Computed values

Within PBEsol, LaTlOSe2 (space group Aem2) is found to have an effective mass of electrons of 1.08 m0.
Within HSE12, intermetallic MnOsAl (space group P4/nmm, no. 129) is found to have an electronic density of states near the Fermi level (within about 0.2 eV) of 0.385 states/eV per atom.
Within HSE06, In5NAs3Sb (space group R3m, no. 160) (2 GPa) is found to have a calculated Eg of 0.00 eV.
Within BEEF-vdW, TiCr2CN2 (space group P3m1, no. 156) is found to have a formation energy of -0.49 eV per atom.
barium gallium vanadium oxide (Ba2GaVO6) (space group Fm-3m, no. 225) (cell parameters taken from Ba2GaTaO6) was studied in HSE06, where its calculated direct gap Eg,dir equals 2.749 eV.
Within PBEsol, ordered CdSi0.5Ge0.5PBi (space group C2, no. 5) is found to have a bulk modulus B0 of 52 GPa.
Within WC, Hf2Zr2O (space group P-3m1) is found to have a calculated Eg of 0.00 eV.
Within r²SCAN, Mg3Ga3Si2TaO14 (space group P321, no. 150) is found to have a calculated Eg of 4.32 eV.
Within HSE12s, cesium strontium tin telluride (Cs2SrSnTe4) (space group I-42m, no. 121) is found to have a volume per atom of 43.6 Å^3/atom.
Within PBEsol, BaZrSb2O8 (space group P-3m1, no. 164) (cell parameters taken from BaZrP2O8) is found to have a lowest zone-centre optic mode frequency (negative when imaginary) of -204.3 cm⁻¹.
Within HSE06, K4Ca2Cd2BiSb3 (space group Fmm2) is found to have a mean interatomic distance between bismuth and its 4 nearest neighbouring atoms of 3.124 Å.
Ca3NBi (space group P63/mmc, no. 194) (cell parameters taken from Ca3NSb) was studied in r²SCAN, where its lowest zone-centre optic mode frequency (negative when imaginary) equals 55.05 cm⁻¹.
intermetallic Ta2AuGa (space group Cmm2, no. 35) was studied in r²SCAN, where its formation energy equals -0.10 eV per atom.
Within MACE-MPA-0 (machine-learned potential), ZrCoCuZn (space group F-43m) is found to have a formation energy of -0.17 eV per atom.
Within SCAN, intermetallic W4Nb3 (space group R-3m, no. 166) (cell parameters taken from Ta4Nb3) is found to have an electronic density of states near the Fermi level (within about 0.2 eV) of 0.509 states/eV per atom.
Within PBEsol, calcium antimonide (CaSb2) (space group Cmcm, no. 63) is found to have a theoretical density of 5.785 g/cm3, an avg. NN distance rNN of 3.111 Å, an a of 4.607 Å, a unit-cell edge length b of 16.58 Å, a c of 4.263 Å and an average Sb-site bond length (2 nearest neighbors) of 3.062 Å.
Within rSCAN, intermetallic RhGa (space group Pm-3m, no. 221) (cell parameters taken from CoGa) is found to have an electronic density of states near the Fermi level (within about 0.2 eV) of 0.277 states/eV per atom and a mean magnitude of the group velocity on the Fermi surface of 5.903 10⁵ m/s.
Within HSE06, BaCa2PBi (space group P4mm, no. 99) is found to have a volume per atom of 38.7 Å^3/atom.
Within PBEsol, titanium molybdenum nitride (Ti5MoN6) (space group P-3m1, no. 164) is found to have a C33 of 509.1 GPa, a C44 of 221.4 GPa, a Poisson's ratio νH in the Hill approximation of 0.250, a vL (polycrystal) of 9.507 km/s, an aggregate shear-wave velocity VS of 5.488 km/s and a θD from the mean sound velocity of 860.3 K.
Within HSE06, vanadium molybdenum phosphide (VMoP2) (space group P-3m1, no. 164) is found to have a volume per atom of 13.4 Å^3/atom.
diamond (C) (+1.5% shear, axes [110] and [001]) was studied in PBEsol, where its lowest zone-centre optic mode frequency (negative when imaginary) equals 1287 cm⁻¹, its lattice thermal conductivity at 300 K, averaged over x, y and z equals 2334 W m-1 K-1 and its orientation-averaged phonon thermal conductivity at 300 K for isotopically pure material equals 3231 W m-1 K-1. In the lab, unstrained C (Fd-3m) shows a thermal conductivity of 2200 W/(m K) (300 K).
Within PBEsol, PbSi6C7 (space group R3m, no. 160) is found to have a bulk modulus B0 of 197 GPa.
Ge4RuP4 (space group P1, no. 1) was studied in TPSS (remark: doubtful: it includes the strain energy of another functional's geometry), where its formation energy equals -0.20 eV per atom.
Li5PS (space group P4/mmm, no. 123) (+1.6% uniaxial deformation along [001]) was studied in r2SCAN+D3(BJ)-ATM, where its elastic strain energy equals 0.710 meV per atom and its uniaxial stress (tension positive) equals 1.034 GPa.